Computed values

Al4AsSbBi2 (P2/m), under 0.5 GPa pressure / HSE06 hybrid DFT (remark: without LO-TO splitting) / highest phonon wavenumber at q = 0 (without LO–TO splitting): 280 1/cm
SnHgPb2S4 (Pmm2) / AM05 / density of states N(E) averaged over approximately E_F ± 0.4 eV: 0.159 states/eV per atom
CuNa4CsO2Se (P4/mmm) / MACE-MPA-0 (machine-learned potential) / single-crystal elastic constant C44: 9.16 GPa / Poisson's ratio from the Hill-averaged bulk and shear moduli: 0.300
Ga4P3Sb (R3m) / DFT (PBEsol) / mean atomic volume: 22.1 Å3/atom
Y2Co2RhSn (C2/m), on the lattice of Y2Co2RhGe / DFT (PBEsol) / mean NN distance: 2.599 Å / ⟨d_NN⟩ (Sn site, 6-fold coordination): 2.482 Å
Ti2TaHfN4 (Pmm2) / DFT (PBEsol) / Debye temperature from elastic wave velocities: 600.6 K
1T-silicon ditelluride (P-3m1), biaxial ε_∥ = +2.4%, (0001) plane / MS-PBEl / density of states N(E) averaged over approximately E_F ± 0.2 eV: 0.476 states/eV per atom / Fermi velocity averaged over the Fermi surface: 3.964 10⁵ m/s
HfFeIrZn (F-43m) / r2SCAN meta-GGA (remark: doubtful: the run may have ended in a false, metastable or unconverged electronic or spin state) / minimum optical phonon frequency ω_min at the Γ point (imaginary modes negative): 51.94 1/cm
InNbO4 (P2/c) / r2SCAN+D3(BJ) / mean atomic volume: 12.0 Å3/atom [lab value: volume = 11.96 Å³/atom (diffraction)]
HfS3 (P21/m), -4.5% uniaxial strain along [010], other dimensions held / DD-PBE0 / computed direct gap E_g,dir: 1.417 eV [lab value: HfS3 (monoclinic ZrSe3-type, P21/m): smallest direct gap = 2.3 eV (nanostructure, UV-vis-NIR absorption)]
Lu2AsO2 (I4/mmm) / SevenNet-l3i5 (machine-learned potential) / shear modulus (VRH average): 25.32 GPa / Hill-averaged Young's modulus: 67.97 GPa / single-crystal elastic constant C11: 149.7 GPa / single-crystal elastic constant C12: 80.57 GPa / single-crystal elastic constant C13: 20.50 GPa / single-crystal elastic constant C33: 123.1 GPa
Ni2HfP2 (P-3m1) / r2SCAN meta-GGA (remark: doubtful: the average over energy may be far from the value at the Fermi level itself, and can even change the other way) / density of states N(E) averaged over approximately E_F ± 0.2 eV: 0.725 states/eV per atom
Ga3InPSb3 (Pmm2) / DFT (PBEsol) (remark: without LO-TO splitting) / highest phonon wavenumber at q = 0 (without LO–TO splitting): 300 1/cm
Ag2LaGeSi (I4mm) / DFT-LDA / mean atomic volume: 19.2 Å3/atom
ordered Ge0.75Si0.25 (R3m), biaxial ε_∥ = +1%, (0001) plane / HSE12 / computed band gap E_g: 1.12 eV
RhIrHfMg (F-43m) / DFT (PBEsol) / mean atomic volume: 15.7 Å3/atom